At the r2SCAN+SOC level, Mg4La4CdHg3In4 (P-43m) shows an atomic volume of 26.1 Å³/atom.

At the PET-OMat-S (machine-learned potential) level, MnPd4 (P-1) shows a GH of 47.97 GPa, a Young's modulus (Voigt–Reuss–Hill average) of 127.5 GPa, a νH of 0.329, a polycrystalline longitudinal sound velocity of 4.234 km s⁻¹, a vt (polycrystal) of 2.138 km s⁻¹ and an elastic-constant Debye temperature TD of 288.0 K.

According to r2SCAN+D3(BJ), SiNH6F (R3m) has an optical transition energy (median) of 10.84 eV.

At the HSE06 level, Co2PdPtNi8 (C2/m) shows a total magnetic moment per atom of 1.02 μB/atom.

According to HSE06, Sr2MgO2I2 (C2/m) ((001) biaxial strain, ε∥ = +2%, ε⊥ = 0) has a calculated minimum vertical band gap of 4.415 eV, an E(ε) − E(0) of 6.185 meV atom⁻¹ and an average in-plane stress (tensile positive) of 1.942 GPa.

At the PBEsol level, Zn4Mg3Se3Te4 (R3m) shows an atomic volume of 27.5 Å³/atom.

At the rev-vdW-DF2 level, Sr2CaBr6 (C2/m) shows a ΔEf of -2.37 eV/atom.

According to PBEsol, CaCrRh2 (P4/mmm) (under an applied pressure of 12 GPa) has an atomic volume of 14.6 Å³/atom.

At the PET-OMAD-S+D3(BJ) (machine-learned potential) level, C12H14N4O6Zn (P-1) (under an applied pressure of 1 GPa) shows an atomic volume of 8.6 Å³/atom. In the lab, C12H14N4O6Zn (P-1) at ambient pressure shows a volume of 10.34 Å³/atom (273 K, diffraction).

At the PBEsol level, Ag2In2STe3 (C2) (under an applied pressure of 1.5 GPa) shows an atomic volume of 29.5 Å³/atom.

According to r2SCAN, cubic antiperovskite Ca3SnO ((110) biaxial strain, ε∥ = +1.5%, ε⊥ = 0) has a mean NN distance of 2.631 Å, a shortest O nearest-neighbour distance of 2.431 Å and a largest O–ligand distance in the first coordination shell of 2.450 Å.

According to r2SCAN+rVV10, IrCo6Ag5 (Cmmm) has a total magnetic moment per atom of 1.06 μB/atom.